Formula	Symmetry	Case	Theory	Remark	Result	observed
CaTi2O4-type magnesium chromite	-	-	RPBE	-	atomic volume 10 Å³ per atom	MgCr2O4 (Fd-3m): volume 10.32 Å³/atom (293 K, diffraction)
Cs4Ge(P2Se6)2	Pca2_1	on the r2SCAN+rVV10 structure	G0W0@r2SCAN, plus r2SCAN's shift by spin-orbit coupling	-	calculated E_g 2.7 eV	Cs4Ge(P2Se6)2 (orthorhombic): band gap 2.0 eV
chalcopyrite copper gallium selenide	-	-	B3LYP	-	a 5.746 angstrom; cell length c 11.294 angstrom	a = 5.61 Å (chalcopyrite, 300 K)
Cr3Ir	Pm-3n	-	BLYP	-	ΔE_f -0.1 eV/atom	-
Na7Co2O6	C2/c	-	r2SCAN+rVV10	-	a 14.480 angstrom; b lattice parameter 5.681 angstrom; cell length c 10.459 angstrom; unit cell parameter beta 105.45 degrees	-
pyrochlore Y2Ti2O7	Fd-3m	on the r2SCAN structure	DD-RSH-CAM with spin-orbit coupling	-	calculated E_g 5.7 eV	-
1T-nickel ditelluride	-	-	OFR2	-	a 3.839 angstrom; cell length c 5.242 angstrom	a = 3.861, c = 5.297 Å (CdI2 type)
YAu2	I4/mmm	-	HSEsol	-	a 3.683 angstrom; cell length c 8.936 angstrom	a = 3.691, c = 8.959 Å (MoSi2 type)
vanadium(III) oxide chloride	Pmmn	-	r²SCAN	-	local spin moment on V 1.49 Bohr magnetons	ordered moment 1.48 μB (orthorhombic, for V, 4 K)
Fe2P-type dinickel phosphide	-	-	revPBE+D3	-	magnetic moment per atom 0.0 μB per atom	-
δ′-LiAl3	Pm-3m	-	AM05	-	ΔE_f -0.1 eV/atom	-
green phase BaHo2CuO5	-	-	PBE0	-	ΔE_f -2.9 eV/atom	-
zinc-blende ZnSe	F-43m	on the r2SCAN structure	G0W0@r2SCAN, plus r2SCAN's shift by spin-orbit coupling	-	calculated E_g 2.6 eV	band gap 2.82 eV (zincblende, direct)
zinc indium telluride	I-4	on the r2SCAN+rVV10 structure	evGW0	-	calculated E_g 2.0 eV	band gap 1.4 eV (roughly, a direct gap, at an unstated temperature, by optical absorption)
ZnCr2Se4	Fd-3m	-	HSEsol	-	magnetic moment per atom 0.9 μB per atom	saturation moment per atom 0.82 μB (spinel, in a saturating field, 5 K, magnetometry)
Co3Al2Si3O12	Ia-3d	-	r2SCANh	-	local spin moment on Co 2.68 Bohr magnetons	-
half-Heusler HfCoSb	-	-	BEEF-vdW	-	a 6.085 angstrom	a = 6.038 Å
Tl6SI4	P4/mnc	-	PBEsol	-	ΔE_f -0.5 eV/atom	formation enthalpy -595 kJ/mol, or -0.561 eV per atom (at 298 K, by electromotive force measurements)
lead bromofluoride	P4/nmm	-	BLYP	it relaxed far from the starting structure; from a calculation that gave no moduli	single-crystal elastic constant C11 33.3 GPa; single-crystal elastic constant C12 9.7 GPa; single-crystal elastic constant C13 0.0 GPa; single-crystal elastic constant C33 0.0 GPa; single-crystal elastic constant C44 0.0 GPa; single-crystal elastic constant C66 10.5 GPa	-
Cu3SbSe3	Pnma	-	rVV10	-	ΔE_f -0.1 eV/atom	formation enthalpy -164 kJ/mol (298 K, EMF)
CsCl-type LuPd	Pm-3m	-	AM05	-	a 3.396 angstrom	a = 3.415 Å (diffraction)
beryllium telluride	F-43m	-	optB88-vdW	-	effective isotropic shear modulus μ 40.5 GPa; Young's modulus of a randomly oriented polycrystal 98.3 GPa; isotropic Poisson's ratio 0.214; single-crystal elastic constant C11 96.9 GPa; single-crystal elastic constant C12 37.6 GPa; single-crystal elastic constant C13 37.6 GPa	BeTe (F-43m): C11 89 GPa (film, Raman frequencies of folded acoustic phonons)
Au2HfAl	Fm-3m	-	r2SCAN+D4	-	a 6.556 angstrom	a = 6.55 Å (Cu2AlMn type, from two-phase alloy of this nominal composition, X-ray powder diffraction)
sapphire (aluminium oxide)	-	-	r²SCAN	-	calculated lowest direct bandgap 7.09 eV	band gap 8.86 eV (sapphire, perpendicular orientation)
NdPt2	Fd-3m	-	vdW-DF2	-	ΔE_f -1.1 eV/atom	formation enthalpy -293.8 kJ/mol (powder, direct synthesis calorimetry)
CsOs2O6	Fd-3m	-	r2SCANh	-	ΔE_f -1.3 eV/atom	-
lithium tungsten oxide	R-3	-	vdW-DF2	-	ΔE_f -2.6 eV/atom	formation enthalpy -1603.7 kJ/mol, or -2.3745 eV/atom (hexagonal, 298 K)
rocksalt lithium bromide	-	-	HSE06	-	calculated lowest direct bandgap 6.20 eV	band gap 7.6 eV (NaCl structure)
gadolinium manganite	Pnma	-	vdW-DF2	-	local spin moment on Gd 6.81 Bohr magnetons; local spin moment on Mn 3.02 Bohr magnetons	-
ZnAs2	P21/c	-	PBE0	-	a 9.308 angstrom; b lattice parameter 7.736 angstrom; cell length c 8.050 angstrom; unit cell parameter beta 102.49 degrees	a = 9.287, b = 7.691, c = 8.01 Å (X-ray diffraction, on the paper's own axes)
orthorhombic CsPbBr3	Pnma	-	B3LYP	-	calculated lowest direct bandgap 3.30 eV	-
MoPt2-type VPt2	Immm	-	OFR2	-	ΔE_f -0.6 eV/atom	formation enthalpy -111.6 kJ/mol, or -0.3856 eV/atom (direct synthesis calorimetry at 1473 K)